crystal & space group & theory & calculated band gap [eV] & measured \\
\hline
Sb$_2$Te$_2$Se & R3m & DFT-HSE06 & 0.6 & Sb2Te2Se (alloy, R-3m): band gap 0.42 eV (98 K, FTIR) \\
CdMgGe$_2$P$_4$ & I$\bar{4}$ & DFT-r2SCAN & 1.8 & - \\